Calculated properties

GFN1-xTB (tight binding) gives Ge5Si3 (space group Cm) (+4.5% uniaxial strain along [100]) a volume of 23.9 Å³ per atom.
r2SCAN predicts that Ag₂NiSn (space group Pm, No. 6) has a volume of 16.9 Å³ per atom.
Stillinger-Weber (force field) predicts that Zn₂SSe (space group P3m1, No. 156) has a volume of 21.4 Å³ per atom.
SCAN gives Zr₂Ni (space group I4/mcm, No. 140) (+2.4% (001) biaxial strain) a volume of 18.5 Å³ per atom. In experiments on unstrained Zr2Ni (I4/mcm), the volume is 18.47 Å³/atom (diffraction).
PBEsol gives ZrNbCSi (space group R3m, No. 160) a volume of 14.8 Å³ per atom.
GFN1-xTB (tight binding) gives GeSi₂ (space group Cm, No. 8) (uniaxial strain ε = -1% along [010]) a volume of 22.6 Å³ per atom.
PBEsol predicts that rocksalt strontium monotelluride (space group Fm3̄m, No. 225) has a volume of 35.9 Å³ per atom.
PET-MAD-S 1.6 (machine-learned potential) predicts that ilmenite NaBiO3 (space group R-3) (at 6 GPa) has a volume of 13.2 Å³ per atom. As measured, NaBiO3 (R-3) at ambient pressure has a volume of 14.30 Å³/atom (diffraction).
r2SCAN gives Y₃GaP₄ (space group Pm3̄m, No. 221) a volume of 22.1 Å³ per atom.
PBEsol predicts that defect chalcopyrite CdGa2Te4 (space group I-4) has a volume of 31.3 Å³ per atom. When CdGa2Te4 (I-4) is measured, the volume is 31.32 Å³/atom (diffraction).
SevenNet-l3i5 (machine-learned potential) gives dimagnesium silicate (space group P3̄m1, No. 164) (initially C2/m) a volume of 11.2 Å³ per atom. In experiments on Mg2SiO4 (Pnma), the volume is 10.37 Å³/atom (295 K, diffraction).
SevenNet-0 (machine-learned potential) predicts that germanium(IV) selenide (space group Fdd2, No. 43) (remark: doubtful: it relaxed to a cell whose proportions differ from the given one's by over 8%) has a volume of 35.9 Å³ per atom.
PBE predicts that Pb₄SSeTe₂ (space group P3m1, No. 156) has a volume of 40.1 Å³ per atom.
AM05 gives Al₃As₂Sb (space group I4̄m2, No. 119) (uniaxial strain ε = +1.5% along [001]) a volume of 25.2 Å³ per atom.
PBEsol predicts that Sc₄CdPb (space group P6̄m2, No. 187) (uniaxial strain ε = +1% along [11̄00]) has a volume of 22.5 Å³ per atom.
MACE-MPA-0 (machine-learned potential) predicts that Au4Cu2Pd3Sb3 (space group P3m1) has a volume of 21.1 Å³ per atom.
PBEsol+D3(BJ) gives LuAl₃O₆ (space group R3, No. 146) a volume of 9.4 Å³ per atom.
GFN1-xTB (tight binding) gives Al₄PAs₂Sb (space group Pmm2, No. 25) (uniaxial strain ε = -1% along [001]) a volume of 22.3 Å³ per atom.
r2SCAN gives NaK3H4 (space group Pmmm) a volume of 20.4 Å³ per atom.
PBEsol predicts that Ba₂TiSnO₆ (space group Fm3̄m, No. 225) has a volume of 13.3 Å³ per atom.
PET-OMat-S (machine-learned potential) gives A15 Mo3Ga (space group Pm-3n) a volume of 15.2 Å³ per atom. When it is measured, the volume is 15.06 Å³/atom (40 K, diffraction).
LDA predicts that GaAlPAs (space group P3m1, No. 156) (+0.5% (0001) biaxial strain) has a volume of 21.3 Å³ per atom.
LDA gives ScN (space group Fm-3m) (+1% uniaxial strain along [111]) a volume of 10.9 Å³ per atom. In experiments on unstrained ScN (Fm-3m), the volume is 11.39 Å³/atom (diffraction).
MACE-MPA-0+D3(BJ) (machine-learned potential) gives Ga₂NAs (space group P3m1, No. 156) a volume of 16.7 Å³ per atom.
PBEsol predicts that Sc2InGaO6 (space group R3) (-1% uniaxial strain along [0001]) has a volume of 11.3 Å³ per atom.
PET-MAD-S 1.6 (machine-learned potential) predicts that KYPt2Sb2 (space group Pmm2) has a volume of 24.1 Å³ per atom.
SevenNet-l3i5 (machine-learned potential) gives HfWTi₂Si₄ (space group Pm, No. 6) (+2% (010) biaxial strain) a volume of 15.5 Å³ per atom.
PBEsol predicts that Zr₂W₂C₃ (space group R3m, No. 160) has a volume of 12.4 Å³ per atom.
PBE predicts that K₂AgAlCl₆ (space group Fm3̄m, No. 225) (-0.8% (001) biaxial strain) has a volume of 25.9 Å³ per atom.
PBEsol predicts that SrBaZr₂O₆ (space group P4/mmm, No. 123) has a volume of 14.4 Å³ per atom.
optB88-vdW gives GeBi₃SbS₇ (space group P3m1, No. 156) a volume of 25.2 Å³ per atom.
rigid-ion Morse (force field) predicts that SnO2 (space group P6222) has a volume of 24.0 Å³ per atom. Experimentally, SnO2 (P42/mnm) has a volume of 11.92 Å³/atom (diffraction).